Computed values

compound; space group; case; method; remark; result; expt.
tetragonal Hf3ZrTa4N4; I4mm, #107; -; r2SCAN; -; "ρ_calc 13.72 g cm⁻³; mean nearest-neighbour distance 2.151 Å; lattice constant a 4.688 Å; unit-cell parameter c 15.49 Å; average distance from Zr to its 5 nearest neighbors 2.319 Å; average distance from Hf to its 5 nearest neighbors 2.312 Å"; -
ScYN2; P4mm; -; PET-OMat-S (machine-learned potential); -; ΔEf -1.82 eV per atom; -
tetragonal HfZr4Cu; P4/mmm, #123; -; PBEsol; -; K0 107 GPa; -
orthorhombic TiWCoCu; Pmmm, #47; +2% [001] uniaxial strain; OFR2; -; volume 13.1 Å³ per atom; -
monoclinic TaNb5N3; Cm, #8; -; vdW-DF3-opt2; -; volume 13.4 Å³ per atom; -
Au4Se4Br3F; P1; -; PBEsol; -; "harmonic mean of the directional hole effective masses 2.280 m_e; shear modulus (VRH average) 6.88 GPa; E_Hill 17.85 GPa; VRH Poisson's ratio 0.297; polycrystalline longitudinal elastic wave velocity vl 1.863 km s⁻¹"; -
δ′-NbN; -; -0.5% biaxial strain parallel to (11-20); r2SCAN; -; volume 10.6 Å³ per atom; unstrained NbN (P63/mmc): volume 10.55 Å³/atom (diffraction)
hexagonal AlS; P63/mmc, #194; P = 1.5 GPa; HSE06+D3; without LO-TO splitting; highest-frequency Γ mode without LO–TO splitting 519 1/cm; -
cubic Ba2MnTeO6; Fm-3m, #225; -; PBEsol+U; not the ground state; magnetic moment per atom 0.50 μ_B/atom; -
tetragonal CaAgCuSi2; I-4m2, #119; P = 1.5 GPa; AM05; -; density of states within about 0.2 eV of the Fermi energy 0.278 states/eV per atom; -
orthorhombic ordered YGa1.5Al1.5; Pmmm, #47; -; PBEsol; -; "lowest zone-centre optic mode frequency (negative when imaginary) 91.52 1/cm; e-ph coupling constant 0.421; electron mean free path at 300 K 9.765 nm"; -
triclinic ordered Mo0.75W0.25O3; P1, #1; -; BEEF-vdW; -; volume 14.2 Å³ per atom; -
tetragonal Sr4Sc4In3Ga; I4mm, #107; +1% [110] uniaxial strain; optPBE-vdW; -; volume 31.6 Å³ per atom; -
monoclinic Au3CuAg2; C2/m, #12; +3% [010] uniaxial strain; PET-MAD-S 1.6 (machine-learned potential); without LO-TO splitting; highest-frequency Γ mode without LO–TO splitting 177 1/cm; -
rhombohedral Hf3Bi2; R-3m, #166; -; PET-OMat-S (machine-learned potential); -; volume 25.7 Å³ per atom; -
tetragonal In7As5Sb2; I-4m2, #119; -; GFN1-xTB (tight binding); without LO-TO splitting; highest-frequency Γ mode without LO–TO splitting 232 1/cm; -
cubic HfIn3N4; Pm-3m, #221; -0.8% biaxial strain parallel to (110); r2SCAN; without LO-TO splitting; highest-frequency Γ mode without LO–TO splitting 496 1/cm; -
triclinic CdHgC4N4Se3S; P1, #1; -; evGW0@r²SCAN; -; computed electronic band gap 4.41 eV; -
SrMgTi2O6; Fm-3m; -; WC; -; CBM effective mass 0.56 m_e; -
tetragonal ZnIn2Se4; P-42m, #111; -2% biaxial strain parallel to (001); LDA; -; volume 25.2 Å³ per atom; unstrained ZnIn2Se4 (I-4): volume 26.60 Å³/atom (diffraction)
tetragonal BaMgSiSn2; I-4m2, #119; in the BaMgGaSn2 lattice; r2SCAN; -; "mean nearest-neighbour distance 3.032 Å; avg. NN distance at the Si site (4 neighbors) 2.865 Å"; -
cubic NbRh3; Pm-3m, #221; -3% biaxial strain parallel to (111); r²SCAN+SOC; -; "density of states within about 0.2 eV of the Fermi energy 0.502 states/eV per atom; Fermi-surface average of vF 5.694 10⁵ m/s; total energy per atom referenced to zero strain 53.95 meV/atom; average in-plane stress (tensile positive) -21.36 GPa"; -
Ba2LiCu; P4/mmm; -; MS1; -; ΔEf 0.05 eV per atom; -
monoclinic In2ZrF6; C2/m, #12; -2% [100] uniaxial strain; PET-MAD-S 1.6 (machine-learned potential); -; volume 19.2 Å³ per atom; -